monoclinic AuCu7Sn8 [P2/m], substitutional Bi impurity at the Sn site (site 3 of 3), 1-in-16 replacement
functional: PBEsol+D3(BJ)
electronic DOS in a window of about ±0.4 eV centered on the Fermi energy: 0.342 states/eV per atom

Al3GaBP5 [Cm]
functional: MACE-MPA-0 (machine-learned potential)
formation energy from the elements: -0.41 eV per atom

tetragonal Sc2AsSe [P4/mmm], neutral Se vacancy, 32-atom simulation cell
functional: DFT-PBEsol
electronic DOS in a window of about ±0.4 eV centered on the Fermi energy: 0.405 states/eV per atom

tetragonal ordered Ge0.5Si0.5O2 (001) [P-421m], 5.6-Å-thick slab
functional: DFT-PBEsol
CBM depth below vacuum: 5.12 eV

orthorhombic Sc3Cu [Immm]
functional: rVV10
computed band-gap energy: 0.00 eV

orthorhombic AgCNS [Pnnm], Fe substituting for Ag, 1 in 8
functional: DD-r²SCANH
computed largest energy gap near the Fermi level: 3.216 eV
computed gap between the highest occupied and lowest unoccupied levels: 3.216 eV
net spin magnetization integrated over the cell: 3 Bohr magnetons
highest spin moment of any atom: 2.562 Bohr magnetons
experiment: AgCNS (C2/c): band gap 3.4 eV (powder, nanostructure, diffuse reflectance)

LaScNiS3 [P21/m], P substituting for S (4-fold site), 1 in 12
functional: DFT-r2SCAN
cell parameter a: 7.785 Å
lattice parameter b: 3.785 Å
lattice constant c: 8.357 Å
mean dopant–neighbour distance over the 4 closest atoms: 2.330 Å
volume change per atom: 0.464 %

Sn2O3 [R-3]
functional: MACE-MPA-0 (machine-learned potential)
remark: doubtful: it includes the strain energy of another functional's geometry
formation energy from the elements: -1.64 eV per atom

BaInGa2Ge [C2], (100) surface, 7.2 Å film
functional: DFT-PBEsol
work function: 3.71 eV

rhombohedral Ga2Al2NP3 (11-20) [R3m], 5.5-Å-thick slab
functional: mBEEF
CBM depth below vacuum: 4.65 eV

rhombohedral Co3Ag3Cu [R3m], substitutional Au impurity at the Ag site (site 2 of 3), dopant: Au, 8.33%
functional: DFT-PBEsol
cell parameter a: 2.672 Å
lattice constant c: 45.56 Å
mean dopant–neighbour distance over the 12 closest atoms: 2.683 Å
volume change per atom: 0.187 %

hexagonal LaH3O3 (0001), 7.6-Å-thick slab
functional: DFT-r2SCAN
γ_surf: 0.66 J m⁻²

tetragonal ordered BeSe0.5Te0.5 [I-42d], substitutional P impurity at the Se site, 1-in-16 replacement
functional: DFT-r2SCAN
substitution energy: 2.12 eV

cubic Nb3S [Pm-3n]
functional: DFT (LDA)
electronic DOS in a window of about ±0.4 eV centered on the Fermi energy: 0.572 states/eV per atom

tetragonal CuHg2BS4 (100) [I-4], 13.6-Å-thick slab
functional: r²SCAN+rVV10
γ_surf: 0.79 J m⁻²

hexagonal FeCo4Pt [P6/mmm]
functional: DFT-r2SCAN
lowest zone-center optical phonon frequency (negative if imaginary): 16.81 cm-1

orthorhombic MgZr3Ir2NiAl2 [Amm2]
functional: SevenNet-0 (machine-learned potential)
formation energy from the elements: -0.73 eV per atom

TiVO4 [P21/m], Br substituting for O (site 4 of 4), 1 in 16
functional: DFT-PBEsol
cell parameter a: 5.938 Å
lattice parameter b: 3.750 Å
lattice constant c: 8.618 Å
mean dopant–neighbour distance over the 2 closest atoms: 2.519 Å
volume change per atom: 0.531 %

TiNbPdZn [P4mm], neutral Pd vacancy, 32-atom cell, from the pure elements
functional: DFT-r2SCAN
energy of formation: 2.29 eV

orthorhombic ordered Ba0.25Sr0.75O2 [Immm]
functional: DFT-HSE06
mean Sr–neighbor distance (10 nearest neighbors): 2.641 Å

tetragonal TiRhCoIn [I-4m2], substitutional Ni impurity at the Co site, 1-in-8 replacement
functional: DFT-PBEsol
electronic DOS in a window of about ±0.4 eV centered on the Fermi energy: 0.671 states/eV per atom
spin polarization near EF: 6.48 %
net spin magnetization integrated over the cell: 1.88 Bohr magnetons
highest spin moment of any atom: 1.073 Bohr magnetons

orthorhombic Ti2VSi6 [C222], neutral Ti vacancy, 36-atom supercell, elemental reference states
functional: SevenNet-l3i5 (machine-learned potential)
energy of formation: 3.20 eV

hexagonal CaHgSn (10-10) [P63mc], 16.6-Å-thick slab
functional: DFT-PBEsol
work function: 4.22 eV

tetragonal MgIr3 [I4/mmm], neutral H in an interstitial position, 32-atom simulation cell
functional: DFT-HSE06
electronic DOS in a window of about ±0.4 eV centered on the Fermi energy: 0.469 states/eV per atom

monoclinic Fe4MnSi7 [C2/m], two widely spaced dopants
functional: PET-OMat-S (machine-learned potential)
pair interaction energy E_int (negative values indicate attraction): -0.150 eV

orthorhombic ordered Hf0.5Ti1.5VSi2Ge [Pmm2]
functional: PET-OMat-S (machine-learned potential)
V/N: 15.1 Å³/atom

monoclinic ordered CaRhSn0.5Si0.5N [P21/m]
functional: PET-OMAD-S (machine-learned potential)
V/N: 17.1 Å³/atom

monoclinic Y2Sc2InN5 [C2]
functional: DFT-PBEsol
formation energy from the elements: -1.52 eV per atom

orthorhombic Zr2AuC (100) [Cmcm], 8.1-Å-thick slab
functional: PET-OMat-S (machine-learned potential)
γ_surf: 1.92 J m⁻²

tetragonal Ca5Pd4Au (101) [P4/mmm], 13.7-Å-thick slab
functional: HISS
computed band-gap energy: 0.00 eV

Rh2In5 [C2/m], neutral In vacancy (14-fold site), 28-atom cell, Rh-rich
functional: DFT-HSE06
remark: doubtful: it includes the strain energy of another functional's geometry
energy of formation: 0.79 eV

MgScNi [P31m], Cu substituting for Ni (9-fold site), 1 in 9
functional: DFT-r2SCAN
substitution energy: 0.23 eV